the (010) Y₃GaC surface (Pnma, #62) was studied in DFT-r2SCAN, where its surface energy equals 1.27 J/m2.

Within DFT-r2SCAN, Li₇CuGa₈Te₁₆ (P-4, #81) is found to have an electronic permittivity by r2SCAN of 7.21.

TcO(PO₄) (P4/n, #85) was studied in DFT-r2SCAN, where its density equals 4.06 g/cm³, its energy above competing phases equals 88 meV/atom and its cohesive energy equals 5.27 eV/atom.

Within DFT-r2SCAN, BaGdB₃C₃ (Cmce, #64) is found to have a largest atomic moment of 6.97 μB, a magnetisation of 0.00 T, a size of the spin polarisation at Fermi level of 0.00 % and a lead of parallel spins over the best other order of -19 meV per magnetic atom.

In the lab, Pb2MoO5 (C2/m) shows a band gap of 4.25 eV (single crystal, optical absorption edge). lanarkite-type Pb₂MoO₅ was studied in DFT-r2SCAN, where its calculated band gap equals 3.11 eV.

NdScSi (I4/mmm, #139) was studied in r2SCAN+rVV10, where its mean surface energy of the equilibrium shape equals 1.23 J/m², its share of the equilibrium shape on its main form of face equals 41 %, its flatness of the equilibrium shape equals 1.37, its elongation of the equilibrium shape equals 1, its sphericity of the equilibrium shape equals 0.91 and its formation energy of a 5 nm particle equals -0.476 eV per atom.

Al₃SbO₇ (P-1, #2) was studied in DFT-r2SCAN, where its net moment equals 0.00 μB/atom.

Within r2SCAN+rVV10, LiCuSiS₃ (P2₁, #4) is found to have a shear modulus of 27 GPa and a Young's modulus of 71 GPa.

Experimentally, LiFePO4 (Pnma) has a formation enthalpy of -1616 kJ/mol, or -2.393 eV/atom (high-temperature drop calorimetry). α-LiFePO₄ was studied in r2SCAN+U, where its energy of formation equals -2.36 eV/atom.

Within DFT-r2SCAN, the (103) Ac₃GeSe₂ surface (Immm, #71) is found to have a surface energy of 0.60 J/m2.

Within r2SCAN+rVV10, the (0001) 4H(a)-TaSe₂ surface (another cut) is found to have a surface energy of 0.19 J/m2.

the (10-14) Mg₂₄In₂Te₁₃Se₁₃ surface (R3, #146) was studied in DFT-r2SCAN, where its surface energy equals 0.51 J/m2.

the (010) YTe₃ surface (Cmcm, #63) was studied in vdW-DF-cx, where its work function equals 4.89 eV.

Within r2SCAN+rVV10, the V_{S} (q = 0) defect in Ca₃CdZnAs₂S₂ (P2/m, #10) (S-rich) is found to have a defect formation energy of 5.39 eV.

Within r2SCAN+U, CuScTi4O10 (C2/m) is found to have a calculated least direct gap of 1.48 eV.

ThZrO4 (P2/c) was studied in HSEsol, where its volume equals 13.2 Å³/atom.

The (110) surface of ZrTaOs2 (Fm-3m) was studied in r2SCAN+rVV10, where its work function equals 4.49 eV.

the (151) Sc₈ThGe₂S₈ surface (C2, #5) was studied in DFT-r2SCAN, where its surface energy equals 0.66 J/m2.

MgCdPN3 (Pna21) was studied in DFT-r2SCAN, where its bulk modulus equals 161 GPa.

Ta2VSnC2S2 (R-3m) was studied in DFT-r2SCAN, where its shear modulus equals 51 GPa and its Young's modulus equals 136 GPa.

chalcopyrite InGaP2 (I-42d) was studied in DFT-r2SCAN, where its binding energy of a hydrogen-like donor equals 9.7 meV, its orbital radius of a hydrogen-like donor equals 60.6 Å and its static permittivity that screens a point charge equals 12.2.

Ba₂NdFe₃O₉ (P-3c1, #165) was studied in r2SCAN+U (remark: 4f moments left out), where its net moment equals 0.00 μB/atom.

Ag₈Sb₆O₁₉ (I23, #197) (element: Ag, temperature: 600, vacancies: 0) was studied in PET-MAD corrected by r2SCAN, by classical dynamics, where its log tracer diffusion coefficient of Ag (or its upper limit) at 600 K in the perfect crystal equals -5.67 log₁₀ of cm²/s and its activation energy of Ag's diffusion in the perfect crystal, in dynamics under a potential corrected by DFT equals 0.16 eV.

Within DFT-r2SCAN, the (11-20) surface of Ba23Pb(BO3)8P8 (P3m1) is found to have a surface energy of 1.70 J/m2.

The V_{Ag} (q = 0) defect in Ag₃PSe₄ (Pmn2₁, #31) (Ag-rich) was studied in DFT-r2SCAN, where its defect formation energy equals 0.47 eV.

Within DFT-r2SCAN, Al2BiSb (I-42d) is found to have a density of 5.19 g/cm³, an energy above competing phases of 3 meV/atom and a cohesive energy of 3.14 eV/atom.

Ni₃Sb₅ (Cmc2₁, #36) was studied in DFT-r2SCAN, where its density equals 8.06 g/cm³, its energy above competing phases equals 12 meV/atom, its cohesive energy equals 3.53 eV/atom and its states at Fermi level equals 0.40 per eV per atom.

Ca2HfO4 (Pbca) was studied in DFT-r2SCAN, where its density equals 5.57 g/cm³, its energy above competing phases equals 37 meV/atom and its cohesive energy equals 6.62 eV/atom.

Within r2SCAN, against HSE06's band edges, the Hᵢ defect in InAl₂Sb₃ (Cmc2₁, #36) is found to have a defect's donor level, below the conduction-band bottom of 0.85 eV, a defect's acceptor level, above the valence-band top of 0.47 eV, a defect's deepest level, from the nearer band edge of 0.47 eV and a formation energy of interstitial H⁺ at the valence-band top of 1.45 eV.

When GaAsO4 (hexagonal, P3121) is measured, the density is 4.2 g/cm³ (calculated from X-ray cell). GaAsO4 (I-4) was studied in DFT-HSE06, where its calculated least direct gap equals 5.98 eV and its density equals 3.44 g/cm³.

the (0001) Hf₂N surface (R-3m, #166) was studied in DFT-r2SCAN, where its surface energy equals 2.04 J/m2.

Within RPBE, the (001) surface of MnPd3Zn2 (P2/m) is found to have an adsorption energy of H by RPBE of 0.00 eV.